With r2SCAN meta-GGA, we obtain for hexagonal GaIr4La (P6/mmm) a Bader partial charge averaged over La sites of 1.69 e, a Bader partial charge averaged over Ir sites of -0.54 e and a Bader partial charge averaged over Ga sites of 0.49 e.
Calculations on orthorhombic AlBaCu2Ga2 (Cmcm) with r2SCAN meta-GGA yield a real dielectric function ε1(633 nm) of -0.04 and an optical dielectric constant (imaginary part, 633 nm) of 26.
With r2SCAN meta-GGA, we obtain for hexagonal GaLuO3 (P63cm) a valence-band separation Ev1 − Ev2 of 0.00 eV.
With HSE06 hybrid DFT, we obtain for monoclinic F5OV2 (Pc) a max. abs. magnetic moment per V atom (within atomic spheres) of 1.49 Bohr magnetons and a max. abs. magnetic moment per O atom (within atomic spheres) of 0.16 Bohr magnetons.
With r2SCAN+U, we obtain for orthorhombic KNpO6Ta (Imma) a shortest Ta–O bond length of 1.95 Å, a shortest Np–O bond length of 2.04 Å and a shortest K–O bond length of 2.88 Å.
With r2SCAN+rVV10, we obtain for Ba2MgAu4Sb3 (P-4m2) a Drude plasma energy ħΩ_p of 3.40 eV, an rms Fermi velocity ⟨v_F²⟩^(1/2) of 5.74 ×10⁵ m/s, an electrical resistivity times electron MFP of 27.1 ×10⁻¹⁶ Ω m², a lowest free-carrier plasma energy of 2.70 eV, a largest principal plasma frequency of 3.69 eV and a product of resistivity and electron mean free path along the most favourable axis of 22.1 ×10⁻¹⁶ Ω m².
Calculations on V6AlSn (Pm-3) with r2SCAN meta-GGA yield a Bader partial charge averaged over V sites of 0.28 e, a Bader partial charge averaged over Al sites of -0.39 e and a Bader partial charge averaged over Sn sites of -1.31 e.
With r2SCAN+U shifted to the HSE06 gap, we obtain for monoclinic Ba2MoNdO6 (C2/m) (remark: 4f levels left out) a calculated absorption onset energy minus bandgap of 1.82 eV, a direct absorption onset at α = 10 μm⁻¹ of 3.14 eV, a coefficient of direct absorption for 589 nm light of 0.26 per μm and a theoretical maximum power conversion efficiency of a 0.5 μm thick solar cell from direct absorption of 7.2 %.
With r2SCAN meta-GGA, we obtain for orthorhombic Ir3Mo3Rh2 (Immm) a density of states at the Fermi energy including spin-orbit interaction of 0.69 per eV per atom.
Calculations on triclinic ClMoO4Yb (P-1) with r2SCAN meta-GGA yield an elastic tensor component C44 of 29.8 GPa, an elastic tensor component C55 of 20.9 GPa, an elastic tensor component C66 of 44.0 GPa, an elastic tensor component C14 of -3.3 GPa, an elastic tensor component C15 of -5.9 GPa and an elastic tensor component C16 of 13.1 GPa.
Calculations on hexagonal B4Co11Nd3 (P6/mmm) with r2SCAN meta-GGA yield a shortest Co–B bond length of 2.06 Å, a shortest Co–Co bond length of 2.45 Å and a shortest Nd–Co bond length of 2.91 Å.
Calculations on monoclinic HHoO5S (P21/c) with r2SCAN meta-GGA yield a V/N of 10.9 Å³/atom. As measured, HHoO5S (P21/c) has a volume of 10.91 Å³/atom (100 K, diffraction).
Calculations on CO2 (Pa-3) with r2SCAN+rVV10 yield a shortest C–O bond length of 1.16 Å.
Calculations on orthorhombic Ag4Au2Sr (Cmmm) with r2SCAN meta-GGA yield an EFG Vzz (Sr) of 3.79 ×10²¹ V/m², an electric field gradient asymmetry η at the strontium nucleus of 0.04, a modulus of the strontium nuclear quadrupole coupling e²Qq/h of 27.9 MHz and a maximum strontium nuclear quadrupole resonance (NQR) frequency of 4.65 MHz.
With r2SCAN meta-GGA, we obtain for D019 Mg3Y a calculated VBM–CBM gap of 0.00 eV.
With r2SCAN meta-GGA, we obtain for monoclinic F6SrTe (C2/m) a V/N of 15.6 Å³/atom.
Calculations on Y4PNS2 (P2/m) with r2SCAN meta-GGA yield a real dielectric function ε1(633 nm) of -0.19 and an optical dielectric constant (imaginary part, 633 nm) of 3.1.
With r2SCAN meta-GGA, we obtain for hexagonal InNb6Se5Te3 (P-6) an E_form of -0.78 eV per atom.
Calculations on tetragonal Ag3Ti2 (P4/nmm) with r2SCAN meta-GGA yield an unscreened free-electron (Drude) plasma energy of 2.89 eV, a smallest principal Drude plasma energy ħω_p of 1.76 eV, a position of the lowest plasmon resonance of 10.76 eV, a localized surface plasmon resonance quality factor −ε1/ε2 at 633 nm of 0.15, a solar energy absorption of an opaque layer of 45 % and a luminous transmittance T_lum for a 10 nm thin film of 27 %.
With r2SCAN meta-GGA, we obtain for orthorhombic H5Li2Mn (Pmn21) an E_form of -0.21 eV per atom.
Calculations on Sm(IO3)3·2H2O (P-1) with r2SCAN+rVV10 yield an elastic tensor component C45 of -3.6 GPa, an elastic tensor component C46 of -2.9 GPa and an elastic tensor component C56 of 0.6 GPa.
With r2SCAN+rVV10, we obtain for Hg3Tl6Se2S (C2/m) an E_form of -0.27 eV per atom.
Calculations on hexagonal S6SiTa3 (P63/mcm) with r2SCAN meta-GGA yield a shortest Ta–S bond length of 2.47 Å and a shortest Si–S bond length of 2.55 Å.
Calculations on tetragonal Ba2CaGa3Pt4 (P-4m2) with r2SCAN meta-GGA yield an avg. Bader vol. (Ba) of 24.9 Å³, an avg. Bader vol. (Ca) of 13.2 Å³, an avg. Bader vol. (Pt) of 27.5 Å³ and an avg. Bader vol. (Ga) of 16.8 Å³.